| formula | symmetry | system | functional | result | expt. |
|---|---|---|---|---|---|
| NbTlI3Br2Cl | P1 | - | r2SCAN+rVV10 | theoretical minimum direct band gap 1.12 eV | - |
| RhIrS3 | Pca21 | temperature: 600, bands: hse06, carriers: electrons, doping: 19 | strained cells' stresses (r2SCAN+rVV10) | longitudinal modulus used as AMSET input 312 GPa | - |
| TaCu2TlTe4 | C2 | - | r2SCAN+rVV10 | shear modulus 11 GPa; Young's modulus E 28.6 GPa | - |
| TaNiGe | Pnma | (112) surface, no spin | r2SCAN | surface energy 2.03 J m⁻² | - |
| Zn2CdGe3As2P4 | Fdd2 | - | r2SCAN | theoretical E_gap 1.10 eV | - |
| SnTi2O6 | C2/m | - | B3LYP | formation energy -2.74 eV per atom | - |
| Hf5Ga2Sc2O16 | C2/m | - | r2SCAN0 | theoretical minimum direct band gap 6.98 eV; volumetric mass density 7.32 g/cm³; formation energy with respect to competing phases 37 meV per atom | - |
| AgYS2 | P3m1 | carriers: holes | a thermal average over PBEsol's bands (fitted to HSE06's, with spin-orbit coupling) | hole transport effective mass m*σ from HSE06 bands 1.102 m_e | - |
| half-Heusler ScNiSb | F-43m | - | HSE06 | theoretical E_gap 0.39 eV | band gap 0.38 eV (Arrhenius fit of resistivity) |
| V3AlO6F2 | Pmmn | - | r2SCAN+U | incompressibility 157 GPa | - |
| Ga6O3N4 | Cm | temperature: 300 | Boltzmann equation in PET-MAD, on a structure that the potential relaxed and DFT didn't | mean phonon thermal conductivity κph at 300 K from the Peierls-Boltzmann equation with a learned interatomic potential 19.12 W m-1 K-1; lattice contribution to the thermal conductivity at 300 K, maximum over all directions (Boltzmann transport, machine-learnt potential) 29.58 W m-1 K-1; lattice thermal conductivity along the least conductive direction at 300 K (BTE, machine-learned potential) 7.75 W m-1 K-1; lattice thermal conductivity anisotropy ratio κ_max/κ_min at 300 K (BTE, machine-learned potential) 3.82; directionally averaged lattice thermal conductivity κL of the isotopically pure crystal at 300 K from the phonon BTE with an ML potential 19.62 W m-1 K-1; avg. phonon linewidth/frequency (300 K, BTE, ML potential) 0.81 % | - |
| Be2ZnSe2S | Imm2 | - | r2SCAN | volumetric mass density 4.23 g/cm³; formation energy with respect to competing phases 33 meV per atom; cohesive energy Ec 3.82 eV per atom | - |